Computed values

Crystal, Space group, Case, Functional, Remark, Highest Γ-point phonon frequency [cm-1], experiment
ScSi₂, "Cmcm, no. 63", -, CHGNet 0.3.0 (machine-learned potential), doubtful: it relaxed to a cell whose proportions differ from the given one's by over 8%; without LO-TO splitting, 405, -
RbZnSbI₆, "P312, no. 149", -, MACE-MPA-0 (machine-learned potential), without LO-TO splitting, 160, -
Cu2ZnSnS4, I-42m, -, r²SCAN, without LO-TO splitting, 349, "Cu2ZnSnS4 (I-4): highest zone-centre phonon = 352 cm⁻¹ (single crystal, polarised Raman scattering)"
MgYSn₂, "P4/mmm, no. 123", shear strain of +1.5% between the [001] and [110] directions, HISS, without LO-TO splitting, 212, -
GdAgO, "P4/nmm, no. 129", -, GGA-PBEsol, without LO-TO splitting, 513, -
CaS₂, "C2/c, no. 15", -, r²SCAN, without LO-TO splitting, 454, -
Sn2GeSTe2, P3m1, at 2 GPa, GGA-PBEsol, without LO-TO splitting, 200, -
AlPd3, Pm-3m, -, PET-OMat-S (machine-learned potential), without LO-TO splitting, 225, -